r2SCAN meta-GGA gives CaNi<sub>2</sub>Zn<sub>2</sub> in I4/mmm a theoretical energy band gap of 0.00 eV. r2SCAN meta-GGA gives AsCs₂NaO₄ in P2₁/m, No. 11 a theoretical energy band gap of 4.61 eV. In experiments on PdSb (P63/mmc), the band gap is 0 eV (B8_1, a metal, no gap). r2SCAN meta-GGA gives sudburyite (PdSb) in P63/mmc a theoretical energy band gap of 0.00 eV. DFT (PBEsol) gives Ti<sub>3</sub>InC<sub>2</sub> in R3m a theoretical energy band gap of 0.00 eV. HSE06 hybrid DFT gives Ba<sub>2</sub>CaI<sub>3</sub>Br<sub>3</sub> in P-62m a theoretical energy band gap of 4.04 eV. HSE06 hybrid DFT predicts that Zn<sub>8</sub>Ti<sub>3</sub>SnO<sub>16</sub> in Pm has a theoretical energy band gap of 3.44 eV. DFT (PBEsol) gives LaCuGa<sub>4</sub>Ge<sub>2</sub> in P4/mmm a theoretical energy band gap of 0.00 eV. GW (G0W0 from r2SCAN) gives monoclinic LaTaO4 in P21/c (start: r²SCAN) a theoretical energy band gap of 5.47 eV. DD-r2SCANH with spin-orbit coupling predicts that K<sub>2</sub>AuBi in Cmcm has a theoretical energy band gap of 1.57 eV. G0W0 with spin-orbit coupling predicts that KAuF<sub>2</sub> in I4/mcm has a theoretical energy band gap of 3.14 eV. G0W0 with spin-orbit coupling gives Sr<sub>2</sub>SnS<sub>4</sub> in Ama2 a theoretical energy band gap of 4.17 eV. HSE06 hybrid DFT predicts that ordered Na<sub>0.5</sub>Li<sub>2.5</sub>Sb in P4/mmm has a theoretical energy band gap of 1.01 eV. r2SCAN meta-GGA predicts that SrTl<sub>2</sub> in P6<sub>3</sub>/mmc has a theoretical energy band gap of 0.00 eV. In the lab, SrLa4Ti4O15 (P-3c1) shows a band gap of 3.82 eV (powder, diffuse reflectance onset). DD-RSH-CAM with spin-orbit coupling predicts that SrLa<sub>4</sub>Ti<sub>4</sub>O<sub>15</sub> in P321 has a theoretical energy band gap of 5.20 eV. GW (G0W0 from r2SCAN) predicts that WAs<sub>2</sub>Te<sub>2</sub> in P3m1 (start: r²SCAN) has a theoretical energy band gap of 1.08 eV. HSE06 hybrid DFT gives ZrV<sub>2</sub>O<sub>6</sub>Br<sub>2</sub> in P-3m1 a theoretical energy band gap of 2.71 eV. HSE06 hybrid DFT predicts that stannite CuMn<sub>2</sub>InSe<sub>4</sub> has a theoretical energy band gap of 1.90 eV. HSE06 hybrid DFT predicts that silver hexafluoroantimonate in R-3 has a theoretical energy band gap of 3.81 eV. r2SCAN meta-GGA predicts that LiTbRh<sub>2</sub>P<sub>2</sub> in P-3m1 (remark: 4f levels left out) has a theoretical energy band gap of 0.00 eV. HSE06 hybrid DFT gives lutetium oxyiodide in C2/m a theoretical energy band gap of 4.23 eV. HSE06 hybrid DFT gives CaMgMo<sub>2</sub>O<sub>8</sub> in P-3m1 a theoretical energy band gap of 5.59 eV. HSE06 hybrid DFT gives half-Heusler ScNiBi a theoretical energy band gap of 0.26 eV. HSE06 hybrid DFT gives CdO₆Pb₂W in R3, No. 146 a theoretical energy band gap of 3.78 eV. HSE06 hybrid DFT gives AgBiCdSe₃ in C2/m, No. 12 a theoretical energy band gap of 0.77 eV.